Measurements on MgGeN2 (Pna21) find a band gap of 4.28 eV (film, optical transmittance). With r²SCAN+D3(BJ), we obtain for magnesium germanium nitride (#187) a calculated energy gap of 0.00 eV. Calculations on GaInPSb (#160) (ε_[0001] = +0.8%, uniaxial) with revPBE+D3 yield a calculated energy gap of 0.00 eV. With r2SCAN, we obtain for KLaPbNbO6 (#216) (under 2.5 GPa pressure) a calculated energy gap of 0.00 eV. Calculations on beta-LiPb (#221) (ε_[110] = -1.2%, uniaxial) with PBE yield a calculated energy gap of 0.00 eV. Calculations on an ultrathin sheet of Sn3SSe5 (in-plane εxx = εyy = +2%) with GLLB-SC yield a calculated energy gap of 1.77 eV. With r²SCAN+rVV10, we obtain for Cs2PbCdBr6 (#25) (remark: doubtful) a calculated energy gap of 1.04 eV. Experimentally, WMoS4 (alloy, P63/mmc) at ambient pressure has a band gap of 1.4 eV (photoluminescence at ambient conditions). With r²SCAN+rVV10, we obtain for WMoS4 (C2/m) (at 3 GPa) a calculated energy gap of 0.70 eV. With PBEsol, we obtain for Na2TaNbO6 (R3) a calculated energy gap of 2.60 eV. Calculations on PtInSn (#216) with WC yield a calculated energy gap of 0.00 eV. With PBE, we obtain for TaVS5 (#31) a calculated energy gap of 0.73 eV. In the lab, NbReS4 (alloy, P-6m2) shows an optical gap of 1.03 eV (1 layer, FTIR absorption onset). With rSCAN, we obtain for NbReS4 (#187) a calculated energy gap of 0.00 eV. With PBE+D3(BJ), we obtain for In2GaAlO6 (R3) a calculated energy gap of 1.92 eV. As measured, unstrained CaTiO3 (orthorhombic, Pnma) has a band gap of 3.6 eV. Calculations on orthorhombic perovskite calcium titanium oxide (ε_[001] = +1%, uniaxial) with PBEsol yield a calculated energy gap of 2.42 eV. With GW (G₀W₀@PBE), we obtain for cubic cesium tin tribromide (#221) (ε_[110] = +2%, uniaxial) a calculated energy gap of 1.36 eV. Measurements on BaTiO3 (tetragonal, P4mm) find a band gap of 3.26 eV (298 K). With HSE06, we obtain for BaTiO3 (Amm2) a calculated energy gap of 3.88 eV. With PBEsol, we obtain for CoAuCu (#156) (under 2.5 GPa pressure) a calculated energy gap of 0.00 eV. With HSE06, we obtain for Cu2InAlO4 (#10) a calculated energy gap of 2.53 eV. With rSCAN, we obtain for VSiCSn (#156) a calculated energy gap of 0.00 eV. With r2SCAN, we obtain for KCaLuH6 (P-6m2) a calculated energy gap of 2.33 eV. Measurements on ScNbO4 (P2/c) find an optical gap of 4.8 eV (from a fit with excitons, not a Tauc plot, at room temperature, by diffuse reflectance, on a powder). With GW (G₀W₀@LDA), we obtain for scandium niobate (#65) a calculated energy gap of 3.55 eV. With PBE, we obtain for an ultrathin sheet of CoIrCl6 (in-plane εxx = εyy = +1.5%) a calculated energy gap of 0.94 eV. Calculations on ZrTaC2 (#123) (+1.6% equibiaxial strain in (001)) with r2SCAN yield a calculated energy gap of 0.00 eV. Calculations on L10 FeNi (ε_[110] = -1%, uniaxial) with r2SCAN yield a calculated energy gap of 0.00 eV. Calculations on Cd6S5Se (#156) with PBEsol yield a calculated energy gap of 0.68 eV. With HSE06@PBE, we obtain for Bi2O2Se (I4/mmm) (-3% uniaxial strain along [001]) a calculated energy gap of 1.05 eV. Calculations on Sr4GeBr4 (#215) with HSE06 yield a calculated energy gap of 0.60 eV. Calculations on SnSi3C4 (#215) (ε_[111] = -1%, uniaxial) with GW (G₀W₀@PBE) yield a calculated energy gap of 2.42 eV. Calculations on CSnO4 (#5) with GW (G₀W₀@PBE) yield a calculated energy gap of 2.66 eV. With HSE06@PBE, we obtain for Al3TaO7 (Cmmm) a calculated energy gap of 2.98 eV. With PBE+D3(BJ), we obtain for HfReSe4 (#10) (under 4 GPa pressure) a calculated energy gap of 0.00 eV. As measured, unstrained SiO2 (quartz, P3121) has a band gap of 9.0 eV (approximate). Calculations on quartz (silicon dioxide) (#154) (-1.2% equibiaxial strain in (0001)) with HSE06@PBE yield a calculated energy gap of 7.59 eV. Calculations on beta-germanium(IV) nitride (#176) with HSE06@PBE yield a calculated energy gap of 3.60 eV.